LuTaO4 (space group Pmn2_1) by DFT (LDA) (remark: doubtful: it includes the strain energy of another functional's geometry) → formation energy -3.5 eV/atom
CdPtBr6 (space group R-3m) by PET-MAD-S 1.6+D3(BJ) (machine-learned potential) → formation energy -0.8 eV/atom
Sn3PtSe8 (space group P-3m1) by PET-OMat-S (machine-learned potential) (remark: doubtful: it includes the strain energy of another functional's geometry) → formation energy -0.3 eV/atom
LiIn (space group Pm-3m) by DFT-r2SCAN → formation energy -0.4 eV/atom
CdHgCl4 (space group C2/m) by PET-MAD-S 1.6+D3(BJ) (machine-learned potential) → formation energy -1.1 eV/atom
Ti2S2SeTe (space group P3m1) by r²SCAN+rVV10 (remark: doubtful: it includes the strain energy of another functional's geometry) → formation energy -1.3 eV/atom
Ca2TiGeO6 (space group P4/mmm) by DFT-PBEsol → formation energy -2.8 eV/atom
Hf2ZrNbSi4 (space group Pmm2) by LAK (remark: doubtful: it includes the strain energy of another functional's geometry) → formation energy -0.4 eV/atom
TiCl2 (space group Fm-3m) by DFT (LDA) (remark: doubtful: it includes the strain energy of another functional's geometry) → formation energy -1.4 eV/atom [measured: TiCl2 (P-3m1): formation enthalpy = -515.5 kJ/mol (assessment of solution and chlorination calorimetry)]
CdZnW2O8 (space group P2) by TPSS (remark: doubtful: it includes the strain energy of another functional's geometry) → formation energy -1.8 eV/atom
Na3AsS4 (space group P-42_1c) by SevenNet-l3i5 (machine-learned potential) → formation energy -0.8 eV/atom
ZrVC2 (space group R-3m) by DFT-PBEsol (remark: doubtful: it includes the strain energy of another functional's geometry) → formation energy -0.6 eV/atom
Al2TeSe (space group R3m) by DFT (LDA) → formation energy -0.5 eV/atom
Zr3HfTi4Si8 (space group Pmm2) by revPBE → formation energy -0.5 eV/atom
AlBNAs (space group P-6m2) by optB88-vdW (remark: doubtful: it includes the strain energy of another functional's geometry) → formation energy -0.3 eV/atom
TaSi3C3Sn (space group P3m1) by r²SCAN+rVV10 (remark: doubtful: it includes the strain energy of another functional's geometry) → formation energy 0.4 eV/atom
CoNi3Si4 (space group R3) by WC (remark: doubtful: it includes the strain energy of another functional's geometry) → formation energy -0.5 eV/atom
Ga3As2Sb (space group I-4m2) by DFT-r2SCAN → formation energy -0.4 eV/atom
CoPSe3 (space group R-3) by r²SCAN+rVV10 → formation energy -0.2 eV/atom
RuCuAl (space group F-43m) by DFT (LDA) → formation energy 0.2 eV/atom
GaSc3O6 (space group R3) by DFT-PBE → formation energy -3.1 eV/atom
Ti2Nb2VN5 (space group R3m) by DFT-PBEsol (remark: doubtful: it includes the strain energy of another functional's geometry) → formation energy -1.7 eV/atom
MgLaLuO4 (space group I4mm) by SCAN → formation energy -3.4 eV/atom
ferroelectric LiNbO3 by DFT-PBE → formation energy -2.6 eV/atom [measured: formation enthalpy = -1342 kJ/mol (rhombohedral, powder, 298 K, oxide melt solution calorimetry with thermochemical cycle)]